DFT results

chalcopyrite MgSiAs2 by PBEsol+D3(BJ) → median of the optical transition energies 3.974 eV
Mo6C5 in C2/m by DFT-PBEsol → N(E) within ~0.4 eV of E_F 0.585 states/eV per atom, polycrystalline shear modulus in the Voigt-Reuss-Hill approximation 127.5 GPa, Young's modulus (Voigt–Reuss–Hill average) 321.0 GPa, ν_VRH 0.258, polycrystalline longitudinal sound velocity 6.711 km s⁻¹, transverse acoustic velocity v_T in polycrystalline form 3.831 km s⁻¹
W13Ta3 in Amm2, orthorhombic, at 7.5 gigapascals by DFT-r2SCAN → volume 15.9 Å³ per atom
Ca2SiTe4 in Imma, orthorhombic, ordering with Imma symmetry, 46% of pairs unlike by DFT-PBEsol → formation energy per atom -0.66 eV atom⁻¹
Pd6Ta7 in R-3m, rhombohedral by DFT-PBEsol → volume 16.2 Å³ per atom
OsV5Si2 in P-4m2, tetragonal by PET-OMat-S (machine-learned potential) (remark: without LO-TO splitting) → top zone-centre optical mode 376 cm-1
ordered In0.5Al0.5Se in I-42d, tetragonal by GW (G₀W₀@LDA) → computed lowest direct band-gap energy E_dir 2.350 eV
FeCo2Ge in P4/mmm, +1.6% biaxial strain in the (001) plane, other dimensions held by PBEsol+DMFT → maximum PM-phase persistent d-shell moment 2.507 μ_B, maximum equal-time d-shell moment 2.716 μ_B
MoCa2O5 in C2, monoclinic by HSE06+BSE → binding energy of the lowest Q = 0 exciton 1.704 eV, excitation energy of the lowest-lying bright excitonic state 3.294 eV, n_BSE(589 nm) 2.030
Bi2Ca5O2 in P4/mmm, tetragonal, +3.6% biaxial strain parallel to (001) by PET-MAD-S 1.6 (machine-learned potential) → E(ε) − E(0) 23.18 meV per atom, half-trace of the in-plane stress tensor (compression negative) 3.977 GPa
W2MnPtNi2 in P4mm by DFT-PBEsol → N(E) within ~0.4 eV of E_F 0.913 states/eV per atom, largest local magnetic moment (spin contribution) 2.678 μ_B
Al2Au2Y in I4/mmm, tetragonal by GAM (remark: doubtful: it relaxed to a cell whose proportions differ from the given one's by over 8%) → formation energy per atom -0.18 eV atom⁻¹
TiMgF6 in Fm-3m, cubic by DFT-HSE06 → computed lowest direct band-gap energy E_dir 6.775 eV
GeSiO3 in Pm-3m, cubic by DFT-r2SCAN → computed lowest direct band-gap energy E_dir 2.828 eV
chalcopyrite AlCuTe2, uniaxial strain ε = -0.75% along [001] by DFT-HSE06 → m_e* 0.14 m0
InHgPTe in R3m, rhombohedral by PBEsol+D3(BJ) → N(E) within ~0.2 eV of E_F 0.044 states/eV per atom
ordered K2MgSn0.5Si0.5 in Amm2, orthorhombic by GW (G₀W₀@r2SCAN) → computed bandgap 0.62 eV
Zn2SiS4 in I-42d, tetragonal by DFT-r2SCAN → m_e* 0.41 m0
ordered K0.25Na0.75I in Cmmm, orthorhombic by SevenNet-0 (machine-learned potential) → volume 37.4 Å³ per atom
CuNbO3 in C2/m, +1.5% uniaxial strain along [100] by DFT-HSE06 → a 9.686 Å, unit-cell parameter b 8.493 Å, c 6.870 Å, ρ_calc 4.808 g cm⁻³, nearest-neighbor distance averaged over all atoms 1.842 Å, min. O–1NN distance 1.773 Å [experimental value: CuNbO3 (C2/m): a = 9.499, b = 8.439, c = 6.768 Å (powder X-ray diffraction, on the paper's own axes)]
ordered Ta0.5Nb0.5Mo in Pmmm, orthorhombic, -3% biaxial (010) strain at constant perpendicular cell length by MACE-MPA-0 (machine-learned potential) → softest optical mode frequency at q = 0 (negative if unstable) 167.0 cm-1
WNi4Al in F-43m, on the lattice of WMn4Al by DFT-r2SCAN (remark: doubtful) → K_0 192 GPa
TaMoCN in P3m1, P3m1 order with 6% unlike pairs by DFT-PBEsol → volume 10.5 Å³ per atom
chalcopyrite GaAgS2 by DFT-HSE06 → median of the optical transition energies 7.165 eV